DFT results

vdW-DF2 gives CsDyCdSe3 in Cmcm a lattice constant a of 4.402 Å, a b of 16.373 Å and a cell parameter along the c axis of 11.484 Å. In the lab, it shows a = 4.242, b = 15.827, c = 11.083 Å (153 K, diffraction, on the paper's own axes).